First-principles data

cerium tungsten oxide Ce₄WO₁₀ (space group I4/m, no. 87) by r2SCAN+U -> net magnetization 0.13 Bohr magnetons per atom
orthorhombic dimanganese boride by r2SCAN (remark: metallic, and in good metals electrons carry most of the heat) -> K/μ 1.22, P-wave velocity VP 7.97 km s⁻¹, speed of sound (transverse waves) 4.99 km s⁻¹, mean sound speed 5.49 km s⁻¹, θD 782 K, theoretical minimum κL 2.3 W/mK; vs measured: Mn2B (phase not stated): Debye temperature = 320 K (calorimetric, low-temperature specific heat)
HfSn2 (space group Cmcm) by r2SCAN -> average atomic basin volume of hafnium from Bader analysis 17.0 Å3, average atomic basin volume of tin from Bader analysis 25.6 Å3
ScNi₄Au intermetallic (space group F4̄3m, no. 216) by r2SCAN -> rigidity modulus 85.4 GPa, Young's modulus (Y) 221 GPa, Poisson's coefficient ν 0.29, calculated density 10.2 g/cm3, K 179 GPa, universal anisotropy index A^U 0.05
cesium platinum sulfide Cs₂Pt₃S₄ (space group Fmmm, no. 69) by r2SCAN+rVV10 -> K/μ 2.45, P-wave velocity VP 2.68 km s⁻¹, speed of sound (transverse waves) 1.38 km s⁻¹, mean sound speed 1.54 km s⁻¹, θD 154 K, theoretical minimum κL 0.34 W/mK
K₄Au₂SbP (space group Amm2, no. 38) by r2SCAN+rVV10 -> ΔE(VB1–VB2) 0.66 eV
Y₂PdZn₅ intermetallic (space group Cmcm, no. 63) by r2SCAN -> ρλ product along the least favorable axis 35.8 ×10⁻¹⁶ Ω m²
bismuth copper protactinium sulfide Bi₂CuPaS₆ (space group R3, no. 146) by r2SCAN+rVV10 -> ΔE(VB1–VB2) 0.00 eV
C₇H₄N₃OTl (space group P1̄, no. 2) by r2SCAN+rVV10 -> volume 11.6 Å^3/atom; vs measured: volume = 12.14 Å³/atom (120 K, diffraction)
Y₃Au₂In₃ intermetallic (space group P6̄2m, no. 189) by r2SCAN -> imaginary dielectric function ε2 (interband only) at 3 eV 14, imaginary dielectric function ε2 (interband only) at 5 eV 5.0
rubidium thallium mercury bromide RbTlHg₂Br₈ (space group P1̄, no. 2) by r2SCAN+rVV10 -> minimum mercury–bromine bond distance d_min 2.54 angstrom, minimum thallium–bromine bond distance d_min 2.62 angstrom, minimum rubidium–bromine bond distance d_min 3.38 angstrom
strontium yttrium silver telluride SrYAgTe₃ (space group Cmcm, no. 63) by r2SCAN + SOC -> energy separation of the spin-split valence bands 0.00 meV, spin-splitting parameter α of the valence band 0.00 eV Å, spin-splitting energy ΔE (CB) 0.00 meV, coefficient α of the linear-in-k spin splitting in the conduction band 0.00 eV Å
CoPdP2O7 (space group C2) by r2SCAN+U shifted to the HSE06 gap -> principal refractive index at 589 nm (30° from a) 1.73, principal refractive index at 589 nm (axis inclined 47° to c) 2.06, RI at 589 nm (along b) 2.09
sodium zirconium phosphate (NaZr₂(PO₄)₃) (space group R3̄c, no. 167) by r2SCAN -> me* 9.20 m_e
barium actinium gallium sulfide BaAcGaS₄ (space group P2₁/m, no. 11) by r2SCAN+rVV10 -> number of electrons in occupied 5f states per Ac atom 0.5, VBM-referenced center of mass of the occupied Ac 5f partial DOS -2.84 eV, number of electrons in occupied 3p states per S atom 4.8, VBM-referenced center of mass of the occupied S 3p partial DOS -2.02 eV
Nd2(SO4)3 (space group C2/c) by r2SCAN -> minimum sulfur–oxygen bond distance d_min 1.45 angstrom, minimum neodymium–oxygen bond distance d_min 2.38 angstrom
BaTe₂F₁₀ (space group C2/c, no. 15) by r2SCAN+rVV10 -> number of electrons in occupied 5p states per Ba atom 6.0, VBM-referenced center of mass of the occupied Ba 5p partial DOS -9.60 eV, number of electrons in occupied 5s states per Te atom 1.6, VBM-referenced center of mass of the occupied Te 5s partial DOS -7.31 eV, number of electrons in occupied 5p states per Te atom 1.5, VBM-referenced center of mass of the occupied Te 5p partial DOS -4.53 eV
beryllium aluminum boride BeAl₂B₂₈ (space group P1, no. 1) by r2SCAN -> me* (DOS) 1.4 m_e, CB effective density of states at 300 K 4e+19 cm^-3, spacing of the two lowest CBs 0.41 eV, hole mass 0.80 m_e, density-of-states mass md* for holes 1.1 m_e, effective density of states at the valence band edge at 300 K 2.8e+19 cm^-3
sodium lead titanium oxide NaPbTi₂O₆ (space group C2/c, no. 15) by r2SCAN -> calculated bandgap 0.00 eV
calcium silver germanide CaAg₂Ge (space group Cmc2₁, no. 36) by r2SCAN -> Ge quadrupolar coupling constant CQ (absolute value) 21.8 MHz, highest Ge NQR frequency 3.38 MHz
Zr2CrZn16 (space group R3m) by r2SCAN -> magnetic moment at the Cr site 3.57 μB
CaMgVF6 (space group P-31c) by r2SCAN+U -> magnetic moment at the V site 2.28 μB
TiW intermetallic (space group P4/nmm, no. 129) by r2SCAN -> saturation magnetization 0.26 T, spin polarization P at the Fermi energy 33 %
Ca₂LaRu intermetallic (space group Cmcm, no. 63) by r2SCAN+rVV10 -> plasma frequency 2.69 eV, RMS Fermi velocity 3.57 ×10⁵ m/s, bulk resistivity × electron mean free path 26.5 ×10⁻¹⁶ Ω m², min. plasma freq. 2.40 eV, ωp,max 2.92 eV, ρ × λ (best axis) 21.4 ×10⁻¹⁶ Ω m²
BaAu₂GeSe₂S₂ (space group C2, no. 5) by r2SCAN+rVV10 -> formation energy from the elements -0.81 eV per atom
Sc₂CuGa₃ intermetallic (space group Pmm2, no. 25) by r2SCAN -> number of electrons in occupied 4p states per Ga atom 2.5, band center ε_4p − EF of occupied Ga states -3.12 eV
rubidium praseodymium yttrium selenide Rb₃Pr₂YSe₆ (space group C2/m, no. 12) by r2SCAN+rVV10 (remark: 4f levels left out) -> energy above the hull (EAH) 4 meV per atom, calculated density 4.78 g/cm3
Ta₃VCr₈ intermetallic (space group P3m1, no. 156) by r2SCAN -> rigidity modulus 84.8 GPa, Young's modulus (Y) 229 GPa, Poisson's coefficient ν 0.35, calculated density 10.5 g/cm3, K 255 GPa, universal anisotropy index A^U 0.13
Ta6MnIn (space group Pm-3) by r2SCAN -> calculated electronic band gap Eg with SOC included 0.00 eV
strontium zinc cobalt fluoride SrZnCoF₆ (space group P3̄1c, no. 163) by r2SCAN+U -> K/μ 2.89, P-wave velocity VP 5.11 km s⁻¹, speed of sound (transverse waves) 2.48 km s⁻¹, mean sound speed 2.79 km s⁻¹, θD 343 K, theoretical minimum κL 0.95 W/mK
KOsTeO₆ (space group P312, no. 149) by r2SCAN -> splitting between the top valence band and the next same-spin band 0.11 eV
potassium antimonide KSb (space group P2₁/c, no. 14) by r2SCAN+rVV10 -> elastic constant C46 -1.3 GPa